Calculated properties

With DFT (LDA), we obtain for BrCd<sub>4</sub>IN<sub>2</sub> (space group R-3m, No. 166) a formation energy of 0.0 eV per atom.
With DFT-r2SCAN, we obtain for Be<sub>2</sub>STe<sub>3</sub>Zn<sub>2</sub> (space group Pmm2, No. 25) a volume of 23 Å³ per atom.
Calculations on Cd<sub>6</sub>S<sub>7</sub>Zn (space group R3m, No. 160) with DFT-HSE06 yield a calculated smallest direct gap of 2.242 eV.
Calculations on TiNb3B4 (space group Pmm2) with DFT-HSE06 yield a density of states within about 0.2 eV of the Fermi level of 0.233 states/eV per atom, a shear modulus (Hill average) of 222.2 GPa, a Young's modulus (Hill average) of 523.7 GPa, a Poisson's ratio (Hill average) of 0.179, a longitudinal speed of sound in a polycrystal of 9.042 km/s and a transverse speed of sound in a polycrystal of 5.656 km/s.
Calculations on Fr<sub>2</sub>Rb<sub>6</sub>SeTe<sub>3</sub> (space group Fmm2, No. 42) with PET-MAD-S 1.6 (machine-learned potential) yield a shear modulus (Hill average) of 5.16 GPa, a Young's modulus (Hill average) of 13.59 GPa, a highest zone-centre vibration of the computed cell of 97.10 cm⁻¹, an energy of mixing from FrRb3Te2 and FrRb3Se2 in the P-4m2 structure of 4.697 meV/atom, a Poisson's ratio (Hill average) of 0.318 and a longitudinal speed of sound in a polycrystal of 2.256 km/s.
When unstrained InSe (rhombohedral, R3m) is measured, the band gap is 1.32 eV (indirect). Calculations on γ-InSe (space group R3m) (+2.4% biaxial strain in the (0001) plane) with HSE06+D3(BJ) yield a calculated band gap of 0.7 eV.
With CHGNet 0.3.0 (machine-learned potential), we obtain for Cu<sub>2</sub>Ni (space group P-3m1, No. 164) (uniaxially strained by +2.25% along [11-20]) a lowest optical phonon at the zone centre (negative if imaginary) of 69.71 cm⁻¹.
Measurements on BaO (NaCl type, Fm-3m) at ambient pressure find a smallest direct gap of 3.98 eV (single crystal, 2 K, direct gap at X point). Calculations on rock-salt BaO (0.5 GPa) with MVS yield a calculated smallest direct gap of 2.478 eV.
Experimentally, InO4P (Cmcm) has a bulk modulus of 97 GPa (powder, synchrotron XRD in a diamond anvil cell). Calculations on InO<sub>4</sub>P (space group I4<sub>1</sub>/amd, No. 141) with DFT-r2SCAN yield a bulk modulus of 163 GPa.
With DFT-PBEsol, we obtain for pyrochlore Lu2Ti2O7 (space group Fd-3m) (+1% biaxial strain in the (001) plane, other dimensions held) a lowest optical phonon at the zone centre (negative if imaginary) of -64.51 cm⁻¹, a mean electronic relative permittivity of 6.099, a long-wavelength refractive index (mean over directions) of 2.470 and a birefringence (extraordinary less ordinary index) of -0.009.
With AM05, we obtain for GaAl4N2Sb3 (space group I-4m2) a density of states within about 0.2 eV of the Fermi level of 0.416 states/eV per atom.
Calculations on CaCdO<sub>2</sub> (space group R-3m, No. 166) with DFT (LDA) yield an elastic Debye temperature of 455.6 K.
With DFT-r2SCAN, we obtain for AlAs<sub>3</sub>Ga<sub>2</sub> (space group I-4m2, No. 119) a volume of 23 Å³ per atom.
With SevenNet-l3i5 (machine-learned potential), we obtain for ordered Mg<sub>0.25</sub>Zn<sub>0.75</sub>O (space group P-4m2, No. 115) a volume of 12 Å³ per atom.
With DFT-PBEsol, we obtain for CuGe<sub>2</sub>PdSc (space group I-4m2, No. 119) a density of states within about 0.2 eV of the Fermi level of 0.360 states/eV per atom, a shear modulus (Hill average) of 39.72 GPa, a Young's modulus (Hill average) of 107.7 GPa, an elastic constant C11 of 152.3 GPa, an elastic constant C12 of 97.00 GPa and an elastic constant C13 of 108.5 GPa.
Calculations on LaO<sub>12</sub>Si<sub>2</sub>Y<sub>4</sub> (space group C2/m, No. 12) with WC yield a calculated band gap of 0.0 eV.